Calculated properties

formula, space group, method, remark, highest phonon wavenumber at q = 0 (without LO–TO splitting) [cm-1], experiment
stillwellite-type LaSiBO₅, P3₁, r²SCANh, without LO-TO splitting, 1158, -
wurtzite-stannite Cu2CdGeS4, Pmn21, r2SCAN, without LO-TO splitting, 388, "highest zone-centre phonon 388 cm⁻¹ (powder, 295 K, micro-Raman)"
Dy₄CaBaO₈, Pmc2₁, PBE0, without LO-TO splitting, 640, -
TlCl, Pm-3m, PBE0, without LO-TO splitting, 27, zone-centre TO phonon 63 cm⁻¹ (infrared reflectivity oscillator fit)
VMg₄O₅, C2/m, r²SCAN+U, without LO-TO splitting, 610, -
magnesium orthotellurate, R-3, r²SCANh, without LO-TO splitting, 798, -
Nb₃TiO₆, R-3, HSE06, without LO-TO splitting, 767, -
orthorhombic calcium titanate, -, r²SCANh, without LO-TO splitting, 832, -
Zn₂HgSe₃, Cc, r²SCANh, without LO-TO splitting, 221, -
Ba2Hf7O16, R-3, PBE0, without LO-TO splitting, 779, -
Ni₉MgO₁₀, P-1, r²SCAN+U, without LO-TO splitting, 553, -
A-site-ordered perovskite Sn₄Cu₃SrO₁₂, -, r²SCAN+U, without LO-TO splitting, 682, -
sulvanite Cu3NbSe4, P-43m, HSEsol, without LO-TO splitting, 329, -
ZnBa₂N₂, I4/mmm, B3LYP, without LO-TO splitting, 629, -
Mg3Se2S, Cmc21, HSE06, without LO-TO splitting, 333, -
SnCdNa₂S₄, I-4, HSEsol, without LO-TO splitting, 363, -